Computed values

alpha-CuN₃ by HSEsol -> clamped-ion dielectric permittivity ε(∞) 3.80
spinel MoNa₂O₄, using the r2SCAN-rVV10 relaxed structure by r2SCAN -> clamped-ion dielectric permittivity ε(∞) 2.83
Bi₂O₂Se (space group I4/mmm) by revPBE+D3 -> clamped-ion dielectric permittivity ε(∞) 12.5; vs measured: electronic permittivity = 13.3 (single crystal, in the basal plane, infrared reflectivity fit)
Ti₂Nd₂O₇ (space group P2₁), using the r2SCAN-rVV10 relaxed structure by r2SCAN -> clamped-ion dielectric permittivity ε(∞) 5.11